Simulation summary

Au by GGA-PBEsol → density of states within about 0.2 eV of the Fermi level 0.286 states/eV per atom, mean Fermi velocity 13.36 10⁵ m/s, shear modulus (Hill average) 25.46 GPa, Young's modulus (Hill average) 72.80 GPa, elastic constant C11 192.0 GPa, elastic constant C12 163.7 GPa; vs lab value: shear modulus 27 GPa, Young's modulus 78 GPa (isotropic), C11 192.44 GPa (single crystal, 296.5 K), C12 157 GPa (fcc)
Ta₂Mo₄CN₅ in P3m1 by r²SCAN → density of states within about 0.4 eV of the Fermi level 0.372 states/eV per atom
Pt₄TiSi₃ in Pm by WC → volume 15.5 Å³/atom
orthorhombic GeTe by GGA-PBEsol (remark: doubtful) → mean distance to the nearest neighbour 2.870 Å, lattice constant a 7.291 Å, shortest distance from Ge to another atom 2.870 Å
MnFeNi₂ in Pmmm by MEAM (force field) → bulk modulus 173 GPa
Zn6S5Te in P3m1 by GGA-PBEsol → bulk modulus 72 GPa
WSi₂ in P6/mmm by rSCAN (remark: doubtful) → density of states within about 0.2 eV of the Fermi level 0.410 states/eV per atom
Bi₃SbTe₆, two-dimensional structure by PBEsol+D3(BJ) → calculated smallest direct gap 1.123 eV
Ga4P2AsSb in Cm by MACE-MPA-0 (machine-learned potential) → shear modulus (Hill average) 32.43 GPa, Young's modulus (Hill average) 83.04 GPa, Poisson's ratio (Hill average) 0.280, Vickers hardness (empirical estimate) 4.897 GPa, longitudinal speed of sound in a polycrystal 4.744 km/s, transverse speed of sound in a polycrystal 2.621 km/s
Pb₃Si in P6₃mc by PET-OMat-S (machine-learned potential) → elastic constant C44 7.70 GPa, Poisson's ratio (Hill average) 0.423, longitudinal speed of sound in a polycrystal 2.168 km/s, transverse speed of sound in a polycrystal 0.793 km/s, elastic Debye temperature 80.62 K
Ba₅Ti₄VO₁₅ in Cmmm by PBE+U → energy of formation -3.38 eV/atom
layered hexagonal AlN by r2SCAN+D4 (remark: without LO-TO splitting) → top optical phonon 711 cm-1; vs lab value: AlN (F-43m): highest zone-centre phonon 646 cm⁻¹ (film, infrared spectroscopic ellipsometry)
TiSn2N4 in I-42d by PET-MAD-S 1.6 (machine-learned potential) → lowest optical phonon at the zone centre (negative if imaginary) 100.8 cm⁻¹
ZrAgZnC₂ in I-4m2 by LDA (remark: without LO-TO splitting) → top optical phonon 664 cm-1
CoB in Pnma by GGA-PBEsol (remark: doubtful) → density of states within about 0.2 eV of the Fermi level 0.203 states/eV per atom
W₂CrO₉ in Cmmm by MACE-MPA-0 (machine-learned potential) (remark: without LO-TO splitting) → top optical phonon 884 cm-1